DFT results

We ran MACE-MPA-0 (machine-learned potential) on rock-salt HPd (-0.8% (001) biaxial strain) and found that its average volume per atom is 9.0 Å³ per atom. Experiment gives unstrained HPd (Fm-3m) a volume of 8.12 Å³/atom (diffraction).